At the r²SCAN level, CaFe2S4 (calcium iron sulfide) (I4/m, tetragonal) shows a harmonic mean of the directional hole effective masses of 1.126 mₑ and a largest atomic spin magnetic moment of 3.383 Bohr magnetons.

According to LDA, L10 AuCu (remark: without LO-TO splitting) has a maximum zone-center phonon frequency (no LO-TO splitting) of 213 cm^-1.

According to N12, TaZr3Ti2N6 (P-3m1) has a mean atomic volume of 10.6 Å3/atom.

At the r²SCAN level, rhombohedral antimony (R-3m, rhombohedral) (+0.5% biaxial strain in the (11-20) plane) shows a mean atomic volume of 31.8 Å3/atom. In experiments on unstrained Sb (R-3m), the volume is 30.14 Å³/atom (diffraction).